Simulation summary

With mBEEF, we obtain for TiCo4Cu (F-43m) (in the unit cell of TiCo4Pt) (remark: doubtful) a computed band gap E_g of 0.00 eV.

Calculations on Nb3Al4 (Immm) with SCAN yield a density of states within about 0.2 eV of the Fermi energy of 0.502 states/eV per atom.

Calculations on TeOI2 (Pmmn) with rev-vdW-DF2 yield a theoretical density of 5.069 g/cm^3, an avg. NN distance r_NN of 2.455 Å, an a-axis length of 4.270 Å, a b-axis length of 13.89 Å, a c-axis lattice parameter of 4.390 Å and an average distance from the Te site to the atoms in its nearest-neighbour shell of 1.844 Å.

Calculations on KScS2 (C2) with mBEEF (remark: doubtful) yield an electron effective mass of 3.35 m_e.

Calculations on Nb3TeS5 (P31m) with rev-vdW-DF2 yield a density of states within about 0.2 eV of the Fermi energy of 0.589 states/eV per atom.

With PBEsol, we obtain for SrZrSb (I4/mmm) a volume of 28.4 Å^3/atom.

With optPBE-vdW, we obtain for W2Ru3Ni (Cm) ((100)-plane biaxial strain: -1.2%) a volume of 14.2 Å^3/atom.

With mTASK, we obtain for YAgSSe (P21) (at 2 GPa) an orientationally averaged effective hole mass (harmonic average) of 0.568 m_e.

With PBEsol, we obtain for Sc6TeSe (Amm2) (+3% biaxial strain in the (001) plane) a volume of 22.5 Å^3/atom.

Calculations on La6FeCoSn2 (I4mm) with mBEEF (remark: doubtful: it includes the strain energy of another functional's geometry) yield an enthalpy of formation of -0.48 eV per atom.

In experiments on InPO4 (Cmcm), the volume is 11.75 Å³/atom (diffraction). With MACE-MPA-0 (machine-learned potential), we obtain for indium(III) phosphate (InPO4) (P6222) a volume of 18.7 Å^3/atom.

Calculations on ZrCuSi (P63/mmc) with r²SCAN yield a B_0 of 139 GPa.